Calculated properties

1. GeSiO$_4$ in I4$_1$md, uniaxial strain ∥ [110]: +2%: r2SCAN meta-GGA mean ε$_{trans}$ -0.596 %
2. ScGa$_2$AlN$_4$ in P3m1: DFT-LDA (remark: doubtful) conduction-band effective mass 0.26 mₑ
3. Cd$_2$PbS$_3$ in P6$_3$mc: SCAN+rVV10 calculated E$_g$ (direct) 1.879 eV
4. MgCdZnTeSe$_2$ in C2: DFT (PBEsol) (remark: doubtful) ⟨ε$_∞$⟩ 7.001, static refractive index n(0) averaged over directions 2.646
5. wurtzite CdSe in P63mc, -0.75% uniaxial strain along [11-20]: DFT-LDA calculated E$_g$ (direct) 0.400 eV [lab value: unstrained CdSe (P63mc): band gap = 1.7 eV (300 K)]
6. tantalum diselenide in R-3m, uniaxial strain ∥ [11-20]: -2.25%: rVV10 V/N 22.9 A^3/atom [lab value: unstrained TaSe2 (P63/mmc): volume = 21.58 Å³/atom (diffraction)]
7. Zr4AuAg in P4/mmm: MACE-MPA-0 (machine-learned potential) bulk modulus B 112 GPa
8. orthorhombic antimony(III) selenide in Pnma, +2% axial strain along [001] at fixed cross-section: r2SCAN+D3(BJ) (remark: without LO-TO splitting) ω$_{max}$(Γ) 233 cm-1 [lab value: Sb2Se3 (Pnma): highest zone-centre phonon = 213 cm⁻¹ (at 300 K, by Raman spectroscopy, on a single crystal)]
9. HgI in I4/mmm: r2SCAN+D3(BJ) V/N 40.3 A^3/atom [lab value: volume = 34.92 Å³/atom (150 K, diffraction)]
10. Be$_4$CdZn$_3$Se$_8$ in P3m1: DFT (PBEsol) (remark: without LO-TO splitting) ω$_{max}$(Γ) 546 cm-1
11. Sc$_2$Zr$_2$CoNiZn$_2$ in I4mm, under 2 GPa pressure: DFT-LDA (remark: doubtful: the average over energy may be far from the value at the Fermi level itself, and can even change the other way) density of states within about 0.2 eV of the Fermi energy 0.842 states/eV per atom
12. RbKSb2S4 in C2, +0.8% biaxial strain in the (001) plane: HSE06 hybrid DFT calculated energy band gap 2.48 eV
13. B19 TiPd, sheared by +3.38% between the [001] and [100] axes: DFT-LDA density of states within about 0.2 eV of the Fermi energy 1.187 states/eV per atom, average Fermi velocity 2.910 10⁵ m/s
14. Zn$_2$Sb$_2$O$_7$ in C2/m: DFT (PBEsol) bulk modulus B 75 GPa
15. BaSiP2O8 in C2/m, -3% uniaxial strain along [010]: DFT (PBEsol) (remark: without LO-TO splitting) ω$_{max}$(Γ) 1200 cm-1
16. Cd$_2$AlBiO$_6$ in R3: DFT (PBEsol) hole effective mass (harmonic mean over directions) 1.900 mₑ, G$_H$ 70.57 GPa, VRH Young's modulus 183.2 GPa, C$_{11}$ 292.4 GPa, C$_{12}$ 134.6 GPa